Calculated properties

LuCoPO [P4/nmm], +1.5% biaxial strain in the (001) plane by r²SCAN -> mean atomic volume 14.0 Å³ per atom
Cr3Co6In2Ga [Immm] by SevenNet-0 (machine-learned potential) -> mean atomic volume 12.8 Å³ per atom
TaIr2Cu [I4/mmm, #139], under biaxial strain of -1.6% in the (001) plane by PET-MAD-S 1.6 (machine-learned potential) (remark: without LO-TO splitting) -> ω_max(Γ) 185 cm^-1
BaRuCoAs2 [I-4m2, #119] by r²SCAN -> density 7.242 g/cm^3, nearest-neighbor distance averaged over all atoms 2.581 Å, unit-cell parameter a 3.986 Å, unit-cell parameter c 12.91 Å, mean distance between the barium site and the 16 closest atoms 3.608 Å
Mg2Si2As3P [C2] by PET-OMAD-S (machine-learned potential) -> speed of sound (shear waves, polycrystal) 2.837 km/s, Debye temperature ΘD from the average sound velocity 334.1 K
CsO4I [I41/amd, #141] by GGA-PBEsol -> heat of formation -0.78 eV atom⁻¹
NaAsS2 [Pm] by HSE -> theoretical band gap 0.88 eV [measured: NaAsS2 (P21/c): band gap 2.23 eV]
SrRuCdH6 [R3m, #160] by HSE -> unit-cell parameter a 4.964 Å, unit-cell parameter c 14.13 Å, density 5.073 g/cm^3, nearest-neighbor distance averaged over all atoms 1.840 Å
PbSn2S2Se [Cmc21, #36] by HSE -> mean atomic volume 28.1 Å³ per atom
zirconium trisulfide [P21/m, #11] by HSE06+D3(BJ) -> mean atomic volume 19.8 Å³ per atom
FrBe2BO3F2 [R32] by GGA-PBEsol -> K0 58 GPa
Zr6InSi [Pm-3] by SevenNet-l3i5 (machine-learned potential) -> K0 107 GPa
Ag2ZnSiS4 [Pc] by HSE -> mean atomic volume 21.2 Å³ per atom
Ga3AlN2Sb2 [R3m] by GGA-PBEsol (remark: without LO-TO splitting) -> ω_max(Γ) 702 cm^-1
MgH2CdO2Cl2 [P3m1, #156] by MACE-MPA-0 (machine-learned potential) -> heat of formation -1.59 eV atom⁻¹
SnMo3S2Se6 [P3m1, #156] by GFN1-xTB (tight binding) (remark: doubtful: it relaxed to a cell whose proportions differ from the given one's by over 8%; without LO-TO splitting) -> ω_max(Γ) 348 cm^-1
SrGeNb2O8 [C2/m, #12], under biaxial strain of -2% in the (001) plane by HSE -> theoretical min. direct gap 5.943 eV, E(ε) − E(0) 4.936 meV atom⁻¹, mean in-plane stress σ∥ (positive = tensile) -2.574 GPa
In2AlNAs2 [P3m1, #156] by HSE -> heat of formation -0.11 eV atom⁻¹
cobalt antimony sulfide [Pmn21, #31], lattice fixed to that of CoAsS by GGA-PBEsol -> lowest optical-branch frequency at the BZ center (negative for an imaginary mode) 131.4 cm^-1
Be5Sc [P6/mmm, #191] by LDA -> heat of formation -0.20 eV atom⁻¹
SrAl [I4/mmm, #139] by r²SCAN -> basal-plane ρe-ph at 300 K 157.4 uOhm cm, c-axis resistivity due to electron-phonon scattering at 300 K 62.82 uOhm cm, electron-phonon interaction constant lambda 1.014, electron mean free path (EMFP) at 300 K 2.601 nm
KRhO2 [P63/mmc, #194] by MS2 -> theoretical band gap 2.00 eV
ScRh3B2 [P6/mmm, #191] by GGA-PBEsol -> mean atomic volume 12.4 Å³ per atom
TiNiGe [P4/nmm, #129] by PET-OMat-S (machine-learned potential) -> lowest optical-branch frequency at the BZ center (negative for an imaginary mode) 114.7 cm^-1
Hf4Sn2Bi5Sb [Fmm2, #42] by HSE -> density of states N(E) averaged over approximately EF ± 0.4 eV 0.330 states/eV per atom, ΔE_mix vs. P-4m2 Hf2SnSb3 and P-4m2 Hf2SnBi3 11.72 meV atom⁻¹
ScCuSe2 [Pnma, #62] by r²SCAN -> unit-cell parameter a 13.34 Å, unit cell dimension b 3.919 Å, unit-cell parameter c 6.359 Å, density 5.323 g/cm^3, nearest-neighbor distance averaged over all atoms 2.458 Å [measured: ScCuSe2 (trigonal, P-3): density 5.39 g/cm³ (X-ray)]
silicon carbide [P3m1, #156], uniaxially strained by +3% along [11-20], zero transverse strain by Vashishta (force field) -> lowest optical-branch frequency at the BZ center (negative for an imaginary mode) 150.0 cm^-1
BaAuCdGe2 [I-4m2, #119] by GGA-PBEsol -> room-temperature resistivity 24.7 uOhm cm
orthorhombic zinc monoarsenide, uniaxially strained by -2.4% along [010], zero transverse strain by r²SCAN -> E(ε) − E(0) 5.253 meV atom⁻¹, stress along the uniaxial loading direction (positive for tension) -3.690 GPa
Na2CuSbS4 [I-42m] by GGA-PBEsol (remark: without LO-TO splitting) -> ω_max(Γ) 338 cm^-1
Ca3Hf2ZrO9 [Cmmm, #65] by SevenNet-l3i5 (machine-learned potential) -> heat of formation -3.19 eV atom⁻¹
MnCoRuSn [Pmmm, #47] by HSE -> density of states N(E) averaged over approximately EF ± 0.2 eV 0.406 states/eV per atom, DOS spin polarization near EF -26.55 %, max. atomic spin moment ms 4.199 μB